DFT results

Task: estimate the PBE result for a neutral B vacancy defect in a sheet of BN (+1.6% in-plane biaxial strain, 32-atom supercell).
Answer: net μ_spin per cell 3 μB and largest local magnetic moment (spin contribution) 0.545 μB

Task: estimate the PW91 result for a Cu3Pt(111) slab (Pm-3m) (8.6 Å thin film) (remark: doubtful: it includes the strain energy of another functional's geometry).
Answer: surface energy 1.39 J/m^2

Task: estimate the PBE+D3(BJ) result for a GaAlO3(11-20) slab (R3c) (4.9 Å thin film) (remark: doubtful: it includes the strain energy of another functional's geometry).
Answer: surface energy 1.90 J/m^2

Q: What does PBEsol give for ZrTi3S7O (Cm)?
A: The mean atomic volume is 19.7 A^3/atom.

In experiments on bulk InN (P63mc), the band gap is 0.7 eV (300 K, direct).
Task: estimate the HSEsol result for a w-InN(10-10) slab (12.4 Å thin film).
Answer: computed energy gap 0.85 eV

Q: What does PBE+D3(BJ) give for substitutional Cl on the S site in AgGaOS (Pmm2) (doped with 25% chlorine)?
A: The DOS within ~0.4 eV of EF is 0.129 states/eV per atom.

In experiments on As2S3 (P-1), the volume is 24.42 Å³/atom (diffraction).
Q: What does PBE+D3(BJ) give for As2S3 (P-1)?
A: The mean atomic volume is 23.6 A^3/atom.

Q: What does r2SCAN give for a VWCo2Si2(010) slab (Pmc21) (13.6 Å thin film)?
A: The DOS within ~0.2 eV of EF is 0.856 states/eV per atom.

Q: What does PBEsol give for the (010) surface of InGa3P4 (Cm) (3.9 Å film)?
A: The mean nearest-neighbor separation is 2.314 Å, the film thickness measured between the outermost atomic centers is 2.523 Å and the smallest interatomic separation is 2.286 Å.

Q: What does PET-OMat-S+D3(BJ) (machine-learned potential) give for an isolated sheet of GeSSe (P3m1) (N = 2 layers)?
A: The energy of cleavage is 0.36 J/m^2.

Q: What does r2SCAN+rVV10 give for an isolated sheet of ordered W0.5Mo0.5S2 (Cm) (N = 2 layers) (remark: doubtful)?
A: The ionization energy is 5.57 eV.

Q: What does PBE give for a MnP-type CrAs(010) slab (5.4 Å thin film)?
A: The magnetic moment is 1.42 μ_B/atom.

Q: What does PBEsol give for ordered Ga0.8Al0.2As (Imm2)?
A: The cell parameter a is 4.026 Å, the lattice parameter b is 20.11 Å, the length of lattice vector c is 5.685 Å, the crystallographic density Dx is 4.909 g/cm^3, the mean nearest-neighbor separation is 2.461 Å and the smallest interatomic separation is 2.458 Å.

Task: estimate the RPBE result for a neutral Zn vacancy defect in ordered Mg0.75Zn0.25O (Pm-3m) (32-atom host supercell) (remark: doubtful).
Answer: net μ_spin per cell 1.941 μB

Q: What does LDA give for a neutral Li interstitial defect in B4AlNSb4 (Cm) (30-atom supercell, referenced to the pure elements) (remark: doubtful: it includes the strain energy of another functional's geometry)?
A: The E_form is -0.04 eV.

Q: What does PBE give for a LiCuS(11-20) slab (P63/mmc) (5.8 Å thin film)?
A: The EA is 3.36 eV.

Q: What does AM05 give for a (001)-oriented film of NiH (roughly 7 angstroms thick)?
A: The electron work function is 4.85 eV.

Q: What does HSEsol give for a (110)-oriented film of ordered Sc0.5Al0.5N (~8 Å slab cut parallel to the {100} planes of the cubic parent structure)?
A: The computed energy gap is 2.51 eV.

Q: What does PBE give for ordered In0.75Al0.25P (Amm2)?
A: The crystallographic density Dx is 4.125 g/cm^3, the mean nearest-neighbor separation is 2.480 Å, the cell parameter a is 4.130 Å, the lattice parameter b is 8.263 Å, the length of lattice vector c is 11.69 Å and the mean In–neighbor distance (4 nearest neighbors) is 2.563 Å.

Q: What does PBEsol give for substitutional O on the N site (site 2 of 2) in δ-MoN (P63mc) (doped with 12.5% oxygen)?
A: The DOS within ~0.4 eV of EF is 0.387 states/eV per atom.

Q: What does PBE give for FeCoNi (P3m1)?
A: The DOS within ~0.4 eV of EF is 1.209 states/eV per atom, the spin polarization near the Fermi level is -50.54 % and the largest local magnetic moment (spin contribution) is 2.406 μB.

Q: What does PET-OMat-S (machine-learned potential) give for substitutional Hf on the Zr site in ZrV2 (I41/amd) (doped at 1 in 8, biaxially strained by -1.2% in the (001) plane)?
A: The substitution energy is -0.05 eV.

Task: estimate the r2SCAN result for an InScO3(11-20) slab (R3c) (10.9 Å thin film).
Answer: EA 4.22 eV

Q: What does SevenNet-0 (machine-learned potential) give for Ni3PtGeSi3 (Pm)?
A: The G_VRH is 35.87 GPa, the polycrystalline Young's modulus (Hill) is 99.60 GPa, the highest Gamma-point phonon wavenumber of the calculated cell is 374.5 cm^-1 and the enthalpy of mixing ΔH_mix from the Pm end members Pt4GeSi3 and Ni4GeSi3 is -5.380 meV atom⁻¹.

Task: estimate the PBE result for a Sc3InAlN5(010) slab (Imm2) (4.5 Å thin film).
Answer: EA 2.51 eV

Q: What does PBE give for a φ-AgIn2(101) slab (I4/mcm) (4.4 Å thin film) (remark: doubtful)?
A: The DOS within ~0.2 eV of EF is 0.561 states/eV per atom.

Q: What does PBEsol give for substitutional Si on the In site (next to 1 In and 3 Se) in ordered InSe0.5S0.5 (P-6m2) (biaxial ε∥ = +0.8% on (0001), 25% Si) (remark: doubtful)?
A: The net μ_spin per cell is 0.266 μB and the largest local magnetic moment (spin contribution) is 0.066 μB.

In experiments on Cu (Fm-3m), the mean surface energy is 1.67 J/m² (near melting point).
Q: What does PBEsol give for a Cu(001) slab (Fm-3m) (3.6 Å thin film)?
A: The surface energy is 1.79 J/m^2.

Task: estimate the LDA result for an ordered Si0.5Ge0.5(11-20) slab (P3m1) (H-capped slab of thickness 8.0 Å).
Answer: surface energy referenced to the bulk and molecular H2 0.179 J/m^2

Q: What does rev-vdW-DF2 give for a sheet of Hf2SnS6 (C2/m) (1 layer)?
A: The energy of cleavage is 0.30 J/m^2.

Q: What does LDA give for a rock-salt ScN(110) slab (9.5 Å thin film) (remark: doubtful: it includes the strain energy of another functional's geometry)?
A: The surface energy is 3.04 J/m^2.

Task: estimate the r2SCAN result for a neutral F interstitial in Ga3AsSb2 (I-4m2) (30-atom cell, from the pure elements) (remark: doubtful).
Answer: E_form -2.02 eV